Benchmark for NaTaN2 (R-3m)

Lattice constant c
- experiment: 17.013 Å (293 K, powder X-ray diffraction)
- experiment: 16.925 Å
- calculated, r2SCAN: 16.88 Å
- calculated, PBEsol: 16.92 Å

Lattice constant a
- experiment: 3.139 Å
- experiment: 3.13 Å (293 K, powder X-ray diffraction)
- calculated, r2SCAN: 3.124 Å
- calculated, PBEsol: 3.111 Å